Simulation summary

We ran LDA on HgPb5Se4Te2 (P-6m2) and found that its formation energy per atom is -0.23 eV atom⁻¹.

When Mg2SnGeAs4 (I-4) is calculated with GLLB-SC, the electron effective mass is 0.10 m_0.

We ran LDA on Pd4Ti (I4/m) and found that its density of states within about 0.2 eV of the Fermi energy is 1.012 states/eV per atom.

We ran GGA-PBEsol on In2AsPSe6Te2 (P1) and found that its crystallographic density D_x is 5.046 g/cm3, its average nearest-neighbour interatomic distance is 2.407 Å, its a is 6.486 Å, its b lattice parameter is 6.792 Å, its cell length c is 8.144 Å and its average distance from the In site to its 4 nearest neighbors is 2.675 Å.

We ran GGA-PBEsol on Co2Mo (Immm) and found that its bulk elastic modulus is 271 GPa.

We ran r2SCAN+D3(BJ) on Pt2Ta2HfS10 (C2/m) ((100) in-plane biaxial strain of -0.75%) (remark: without LO-TO splitting) and found that its highest Γ-point phonon frequency is 379 cm-1.

We ran GGA-PBEsol on SnZrO4 (Cmmm) and found that its energy per atom referenced to the I-4m2 structure is -35.20 meV per atom.

When ordered Al0.5In0.5SiS3 (Cm) is calculated with HSE06+D3(BJ), the V/N is 20.0 Å³ per atom.

When BaSrAuBi (F-43m) is calculated with LDA, the electron effective mass is 0.10 m_0.

We ran PET-OMat-S (machine-learned potential) on PtAuNi2Si2 (P3m1) (remark: without LO-TO splitting) and found that its highest Γ-point phonon frequency is 373 cm-1.

When ordered InAs0.75Sb0.25 (R3m) ((0001) in-plane biaxial strain of -1%) is calculated with GFN1-xTB (tight binding) (remark: without LO-TO splitting), the highest Γ-point phonon frequency is 231 cm-1.

We ran HSE on SnMgP2 (I-42d) and found that its calculated E_g (direct) is 2.104 eV.

When IrCr2 (Fd-3m) is calculated with LDA, the calculated electronic band gap is 0.00 eV.

When selenium (C2/m) is calculated with r2SCAN+D3(BJ), the mean distance between the Se site and its first-shell neighbors is 2.159 Å.

We ran AM05 on Al4AgSi (P4/mmm) (remark: doubtful) and found that its density of states within about 0.2 eV of the Fermi energy is 0.360 states/eV per atom.

We ran GGA-PBEsol on GaIr2Ca2Si (P4mm) and found that its bulk elastic modulus is 76 GPa.

We ran BEEF-vdW on Zr2Ge (I4/mcm) and found that its V/N is 20.2 Å³ per atom.

When Pd2IrMg6 (P-3m1) is calculated with HSE, the V/N is 17.3 Å³ per atom.

When PbCsSb (R3m) is calculated with GGA-PBEsol, the calculated electronic band gap is 0.37 eV.

When ordered HfCl2I1.5Br0.5 (P1) is calculated with r2SCAN+D3(BJ), the ω_max(Γ) of the simulation cell is 297.8 cm-1 and the ΔE_mix vs. P2/c HfCl2Br2 and P2/c HfCl2I2 is 1.854 meV per atom.

When L12 MnNi3 (Pm-3m) is calculated with GGA-PBEsol, the lowest q = 0 optical phonon frequency ν_opt (minus sign if imaginary) is 223.2 cm-1.

In experiments on BaAuSn3 (I4mm), the volume is 27.75 Å³/atom (293 K, diffraction). We ran GGA-PBEsol on BaAuSn3 (I4mm) and found that its V/N is 27.8 Å³ per atom.

We ran GGA-PBEsol on PtRuTiHfSb2 (Cc) (+1.6% uniaxial strain parallel to [010]) and found that its lowest q = 0 optical phonon frequency ν_opt (minus sign if imaginary) is 91.69 cm-1.

We ran r²SCAN on ZrRh3B (Pm-3m) and found that its V/N is 13.9 Å³ per atom.